Crystal, Space group, Method, Remark, Result, expt.
YFeAl2, Cmcm, r2SCAN, -, largest atomic moment 2.36 μB; magnetisation 0.33 T; size of the spin polarisation at Fermi level 38 %; lead of parallel spins over the best other order 10 meV per magnetic atom, -
delafossite CuCrO₂, -, r2SCAN, -, largest atomic moment 2.41 μB; magnetisation 0.00 T; lead of parallel spins over the best other order -17 meV per magnetic atom, "ordered moment = 2.8 μB (single crystal, for Cr, 5 K, neutron diffraction)"
HfTaMoO₆, "P4₂nm, no. 102", r2SCAN+U+rVV10, -, largest atomic moment 1.74 μB; magnetisation 0.00 T; lead of parallel spins over the best other order -6 meV per magnetic atom, -
Ag24BeSi7O32, R3, r2SCAN, the magnetic order is undecided, largest atomic moment 0.39 μB; magnetisation 0.13 T; size of the spin polarisation at Fermi level 28 %; lead of parallel spins over the best other order 3 meV per magnetic atom, -
Mn₂HfAl, "Fm-3m, no. 225", r2SCAN, -, largest atomic moment 3.17 μB; magnetisation 1.01 T; size of the spin polarisation at Fermi level 39 %; lead of parallel spins over the best other order 34 meV per magnetic atom, -
La₂Zr₃RuSn₂, "P4/mmm, no. 123", r2SCAN, -, largest atomic moment 0.73 μB; magnetisation 0.00 T; size of the spin polarisation at Fermi level 0.00 %; lead of parallel spins over the best other order -15 meV per magnetic atom, -
NiPd₄Cu, "P-3m1, no. 164", r2SCAN, the magnetic order is undecided, largest atomic moment 1.15 μB; magnetisation 0.00 T; size of the spin polarisation at Fermi level 0.00 %; lead of parallel spins over the best other order -1 meV per magnetic atom, -
La₁₅Cu₁₆AuO₄₈, "Cm, no. 8", r2SCAN+U, -, largest atomic moment 0.81 μB; magnetisation 0.00 T, -
ZnV₇O₁₇, "C2/m, no. 12", r2SCAN+U, the magnetic order is undecided, largest atomic moment 0.70 μB; magnetisation 0.10 T; lead of parallel spins over the best other order 0.0 meV per magnetic atom, -
VWSn, P4/nmm, r2SCAN, -, largest atomic moment 1.39 μB; magnetisation 0.30 T; size of the spin polarisation at Fermi level 1 %; lead of parallel spins over the best other order 6 meV per magnetic atom, -
Ac₄FeAl₃O₁₂, "Im-3m, no. 229", r2SCAN+U, -, largest atomic moment 3.99 μB; magnetisation 0.00 T; lead of parallel spins over the best other order -1 meV per magnetic atom, -
Bi₂₅RuO₄₀, "R3, no. 146", r2SCAN, the magnetic order is undecided, largest atomic moment 1.49 μB; magnetisation 0.03 T; lead of parallel spins over the best other order 0.0 meV per magnetic atom, -
Ti₇Al₁₃, "P4/mmm, no. 123", r2SCAN, -, largest atomic moment 0.77 μB; magnetisation 0.00 T; size of the spin polarisation at Fermi level 0.00 %; lead of parallel spins over the best other order -16 meV per magnetic atom, -
Ca₂Co₂₀CuB₆, "Fm-3m, no. 225", r2SCAN, -, largest atomic moment 1.70 μB; magnetisation 1.11 T; size of the spin polarisation at Fermi level 63 %; lead of parallel spins over the best other order 79 meV per magnetic atom, -
Mn6Ge, P21/m, r2SCAN, -, largest atomic moment 3.76 μB; magnetisation 0.00 T; size of the spin polarisation at Fermi level 0.00 %; lead of parallel spins over the best other order -123 meV per magnetic atom, -
L12 Co₃Pt, -, r2SCAN, -, largest atomic moment 2.12 μB; magnetisation 1.52 T; size of the spin polarisation at Fermi level 67 %; lead of parallel spins over the best other order 165 meV per magnetic atom, Co3Pt (phase not stated): saturation magnetisation = 1.382 T
VFeBi, F-43m, r2SCAN, -, largest atomic moment 2.58 μB; magnetisation 0.01 T; size of the spin polarisation at Fermi level 88 %, -
MnInO(BO3), Pnma, r2SCAN+U, -, largest atomic moment 4.19 μB; magnetisation 0.00 T; lead of parallel spins over the best other order -10 meV per magnetic atom, -
V₃O₅, "P2/c, no. 13", r2SCAN+U, -, largest atomic moment 1.53 μB; magnetisation 0.71 T; lead of parallel spins over the best other order 9 meV per magnetic atom, "ordered moment = 1.28 μB (for V, 1.5 K, neutron powder diffraction)"
GdBi15Te16Se16, P1, r2SCAN+rVV10, the magnetic order is undecided, largest atomic moment 7.00 μB; magnetisation 0.05 T; lead of parallel spins over the best other order 0.0 meV per magnetic atom, -
Fe₅SiN₆, "C2, no. 5", r2SCAN, the magnetic order is undecided, largest atomic moment 3.25 μB; magnetisation 0.36 T; size of the spin polarisation at Fermi level 100 %; lead of parallel spins over the best other order -510 meV per magnetic atom, -
Ni₂Rh₃Pt₃, "Im-3m, no. 229", r2SCAN, -, largest atomic moment 1.01 μB; magnetisation 0.42 T; size of the spin polarisation at Fermi level 37 %; lead of parallel spins over the best other order 28 meV per magnetic atom, -
Ca₂Fe₂N₃, "C2/m, no. 12", r2SCAN, -, largest atomic moment 2.84 μB; magnetisation 0.00 T; lead of parallel spins over the best other order -519 meV per magnetic atom, -
KSr3Ir6O19, R3, r2SCAN, -, largest atomic moment 0.51 μB; magnetisation 0.00 T; size of the spin polarisation at Fermi level 0.00 %; lead of parallel spins over the best other order -18 meV per magnetic atom, -
Ti₁₅Ga₅Sn₄, "Cmcm, no. 63", r2SCAN, the magnetic order is undecided, largest atomic moment 0.58 μB; magnetisation 0.00 T; size of the spin polarisation at Fermi level 0.00 %; lead of parallel spins over the best other order -4 meV per magnetic atom, -
Ba₃Pt₂O₇, "Cc, no. 9", r2SCAN, the magnetic order is undecided, largest atomic moment 0.31 μB; magnetisation 0.06 T; size of the spin polarisation at Fermi level 99 %; lead of parallel spins over the best other order 1 meV per magnetic atom, -
NaSr3Th2Cu5Si5, R3m, r2SCAN+rVV10, the magnetic order is undecided, largest atomic moment 0.04 μB; magnetisation 0.02 T; size of the spin polarisation at Fermi level 13 %, -
K₂MnPt₉Si₅, "C2, no. 5", PBEsol, -, largest atomic moment 3.89 μB; magnetisation 0.00 T; size of the spin polarisation at Fermi level 0.00 %; lead of parallel spins over the best other order -24 meV per magnetic atom, -
Cu₆PtO₈, "Pmmm, no. 47", r2SCAN, the magnetic order is undecided, largest atomic moment 0.53 μB; magnetisation 0.00 T; size of the spin polarisation at Fermi level 0.00 %; lead of parallel spins over the best other order -29 meV per magnetic atom, -
Ni₂IrPt, "R-3m, no. 166", r2SCAN, -, largest atomic moment 0.98 μB; magnetisation 0.00 T; size of the spin polarisation at Fermi level 0.00 %; lead of parallel spins over the best other order -4.5 meV per magnetic atom, -
Sr₂CoScPO₃, "P4/nmm, no. 129", r2SCAN, the magnetic order is undecided, largest atomic moment 0.67 μB; magnetisation 0.06 T; size of the spin polarisation at Fermi level 35 %; lead of parallel spins over the best other order 0.0 meV per magnetic atom, -
Fe₂O₃, "C2/m, no. 12", r2SCAN+U+rVV10, -, largest atomic moment 3.90 μB; magnetisation 0.00 T; lead of parallel spins over the best other order -261 meV per magnetic atom, "Fe2O3 (cubic spinel, Fd-3m): saturation magnetisation = 0.503 T (approximate, acicular particles); Fe2O3 (α, R-3c): ordered moment = 4.9 μB (for Fe, 4.2 K)"